r2SCAN+U run on spinel Mn ferrite finished: average volume per atom = 11.1 Å³ per atom [expt.: volume = 10.96 Å³/atom (diffraction)]
r²SCAN run on alpha-manganese(II) selenide (Fm-3m) finished: average volume per atom = 19.9 Å³ per atom [expt.: volume = 20.66 Å³/atom (diffraction)]
r²SCAN run on Hf-Cu-Ga compound Hf2CuGa5 (P4/mmm) finished: average volume per atom = 16.1 Å³ per atom
HSE run on LiSm3SiSe3S4 (P63) finished: average volume per atom = 22.0 Å³ per atom
r2SCAN+rVV10 run on Zn3In8Sn3N14 (zinc indium tin nitride) (P2_1) finished: average volume per atom = 14.5 Å³ per atom
GGA-PBEsol run on Ti-Pt-Pb compound Ti6PtPb (Pm-3) finished: average volume per atom = 16.5 Å³ per atom
r²SCAN run on Sc2ZnB6 (R-3m) finished: average volume per atom = 9.8 Å³ per atom
r2SCAN+rVV10 run on NaIn2N2 (R-3m) finished: average volume per atom = 16.5 Å³ per atom
r²SCAN run on ordered Hf1.5Ti2.5N5 (C2/m) finished: average volume per atom = 10.5 Å³ per atom
r²SCAN run on Ir-Pt-In-Sn compound Ir2Pt4InSn (P4/mmm) finished: average volume per atom = 15.9 Å³ per atom
r²SCAN run on CO2 (carbon dioxide) (P4_2/mnm) finished: average volume per atom = 14.7 Å³ per atom [expt.: CO2 (Pa-3): volume = 14.82 Å³/atom (150 K, diffraction)]
r²SCAN run on Ti-Cu-Sn compound Ti2CuSn4 (P4/mbm) finished: average volume per atom = 20.9 Å³ per atom
r2SCAN+rVV10 run on ordered Cd0.5Zn0.5Sb (P2_12_12_1) finished: average volume per atom = 26.5 Å³ per atom
r²SCAN run on Zr4S5 (zirconium sulfide) (C2/m) finished: average volume per atom = 19.6 Å³ per atom
r²SCAN run on MgS (magnesium sulphide) (P6_3/mmc) finished: average volume per atom = 21.1 Å³ per atom [expt.: MgS (Fm-3m): volume = 17.61 Å³/atom (diffraction)]
HSE run on Cu4Mg2HfTiO8 (C2) finished: average volume per atom = 12.0 Å³ per atom
r2SCAN+rVV10 run on RhTa5O14 (rhodium tantalum oxide) (P-1) finished: average volume per atom = 11.6 Å³ per atom
r²SCAN run on K3AuO (Pm-3m) finished: average volume per atom = 28.5 Å³ per atom [expt.: volume = 28.78 Å³/atom (diffraction)]
r2SCAN+rVV10 run on NaLiZnGeSe4 (I-4) finished: average volume per atom = 24.3 Å³ per atom
r²SCAN run on NbMo2TcGa3Al17 (P312) finished: average volume per atom = 15.2 Å³ per atom
GGA-PBEsol run on Sc-Mg-Cu-Au compound ScMgCuAu (F-43m) finished: average volume per atom = 16.9 Å³ per atom
r2SCAN+rVV10 run on Pt2Se3 (R-3m) finished: average volume per atom = 20.2 Å³ per atom
r2SCAN+U run on TlCuF6 (R-3) finished: average volume per atom = 12.9 Å³ per atom
HSE run on NaMoO2 (sodium molybdenum oxide) (P-1) finished: average volume per atom = 10.5 Å³ per atom
r²SCAN run on Ta3B3N (Cmcm) finished: average volume per atom = 10.1 Å³ per atom
r²SCAN run on Ti3NbN4 (titanium niobium nitride) (Pm-3m) finished: average volume per atom = 9.8 Å³ per atom
r2SCAN+rVV10 run on KInS2 (potassium indium sulfide) (R-3m) finished: average volume per atom = 23.6 Å³ per atom [expt.: KInS2 (C2/c): volume = 27.91 Å³/atom (diffraction)]
r2SCAN+U run on TiV2O4 (titanium vanadium oxide) (Fd-3m) finished: average volume per atom = 11.1 Å³ per atom
r²SCAN run on Sc4GeS3 (P4/mmm) finished: average volume per atom = 18.6 Å³ per atom
r2SCANh run on rhombohedral barium titanium oxide finished: average volume per atom = 12.9 Å³ per atom [expt.: volume = 12.83 Å³/atom (diffraction)]
r2SCAN+rVV10 run on AgBi3S5 (silver bismuth sulfide) (C2/m) finished: average volume per atom = 24.4 Å³ per atom [expt.: volume = 24.46 Å³/atom (diffraction)]
r²SCAN run on NiSc4N3 (P4mm) finished: average volume per atom = 12.5 Å³ per atom